First-principles data

compound & symmetry & functional & remark & result & experiment \\
\hline
orthorhombic Li2NaAsO4 & No. 31 & DFT (r2SCAN) & - & ε∞ 2.59; ionic permittivity 3.25; refractive index (RI) 1.61; birefringence magnitude 0.014; below-gap reflectance 0.054; high-frequency polarizability α∞ 7.52 Å³ per formula unit & - \\
orthorhombic CuBiSrS3 & No. 63 & hybrid DFT (HSE06) & - & ε∞ 7.62; refractive index (RI) 2.76; birefringence magnitude 0.447; below-gap reflectance 0.219; high-frequency polarizability α∞ 22.4 Å³ per formula unit & - \\
rhombohedral rubidium hexafluoroarsenate & No. 148 & hybrid DFT (HSE06) & - & ε∞ 1.94; refractive index (RI) 1.39; birefringence magnitude 0.011; below-gap reflectance 0.027; high-frequency polarizability α∞ 6.84 Å³ per formula unit & - \\
orthorhombic germania & No. 40 & hybrid DFT (HSE06) & - & ε∞ 2.50; refractive index (RI) 1.58; birefringence magnitude 0.008; below-gap reflectance 0.051; high-frequency polarizability α∞ 3.89 Å³ per formula unit & GeO2 (P42/mnm): electronic permittivity = 4.1 (in the basal plane); GeO2 (hexagonal, P3121): size of the birefringence = 0.04; GeO2 (phase not stated): refractive index = 1.708 (at 589 nm, cation coordination 4, mean if anisotropic) \\
trigonal ZnMgO2 & No. 156 & DFT (r2SCAN) & - & ε∞ 3.44; ionic permittivity 3.73; refractive index (RI) 1.85; birefringence magnitude 0.009; below-gap reflectance 0.090; high-frequency polarizability α∞ 5.05 Å³ per formula unit & - \\
pyrochlore scandium disilicate & No. 227 & DFT (r2SCAN) & has imaginary modes & ε∞ 4.11; refractive index (RI) 2.03; birefringence magnitude 0.000; below-gap reflectance 0.115; high-frequency polarizability α∞ 12.2 Å³ per formula unit; highest polar LO phonon frequency 881 cm-1 & Sc2Si2O7 (thortveitite, C2/m): refractive index = 1.809 (single crystal, at 589 nm, greatest principal value) \\
monoclinic V4NiCuO12 & No. 5 & hybrid DFT (HSE06) & - & ε∞ 4.17; refractive index (RI) 2.04; birefringence magnitude 0.089; below-gap reflectance 0.117; high-frequency polarizability α∞ 28.8 Å³ per formula unit & - \\
tetragonal Sn4GeS5 & No. 79 & DFT (r2SCAN) & has imaginary modes & ε∞ 22.9; refractive index (RI) 4.78; birefringence magnitude 0.556; below-gap reflectance 0.428; high-frequency polarizability α∞ 50.8 Å³ per formula unit; highest polar LO phonon frequency 247 cm-1 & - \\
triclinic Fe2CrTi3P6O24 & No. 1 & r²SCAN+U and PBEsol+U & - & ε∞ 3.67; ionic permittivity 6.54; refractive index (RI) 1.92; birefringence magnitude 0.071; below-gap reflectance 0.099; high-frequency polarizability α∞ 49.4 Å³ per formula unit & - \\
tetragonal copper(I) azide & No. 141 & r²SCAN and r²SCAN+rVV10 & has imaginary modes & ε∞ 6.77; refractive index (RI) 2.60; birefringence magnitude 0.988; below-gap reflectance 0.198; high-frequency polarizability α∞ 7.15 Å³ per formula unit; highest polar LO phonon frequency 2202 cm-1 & - \\
monoclinic WMg3O6 & No. 14 & DFT (r2SCAN) & has imaginary modes & ε∞ 4.11; refractive index (RI) 2.03; birefringence magnitude 0.050; below-gap reflectance 0.115; high-frequency polarizability α∞ 12.4 Å³ per formula unit; highest polar LO phonon frequency 824 cm-1 & - \\
monoclinic Ru3Ca2O8 & No. 12 & hybrid DFT (HSE06) & - & ε∞ 5.38; refractive index (RI) 2.32; birefringence magnitude 0.680; below-gap reflectance 0.158; high-frequency polarizability α∞ 23.6 Å³ per formula unit & - \\
rhombohedral Cd4HgS5 & No. 160 & r²SCAN and r²SCAN+rVV10 & - & ε∞ 6.19; ionic permittivity 4.74; refractive index (RI) 2.49; birefringence magnitude 0.048; below-gap reflectance 0.182; high-frequency polarizability α∞ 38.0 Å³ per formula unit & - \\
BaSrMgAsP & Cmc21 & r²SCAN and r²SCAN+rVV10 & - & ε∞ 7.48; ionic permittivity 7.14; refractive index (RI) 2.73; birefringence magnitude 0.042; below-gap reflectance 0.216; high-frequency polarizability α∞ 23.9 Å³ per formula unit & - \\
orthorhombic manganese germanium nitride & - & r²SCAN and HSE06 & - & ε∞ 5.56; ionic permittivity 4.50; refractive index (RI) 2.36; birefringence magnitude 0.030; below-gap reflectance 0.164; high-frequency polarizability α∞ 6.82 Å³ per formula unit & - \\
CuC2NH2Br & P-1 & r²SCAN and r²SCAN+rVV10 & - & ε∞ 4.23; ionic permittivity 1.02; refractive index (RI) 2.06; birefringence magnitude 0.384; below-gap reflectance 0.120; high-frequency polarizability α∞ 11.5 Å³ per formula unit & - \\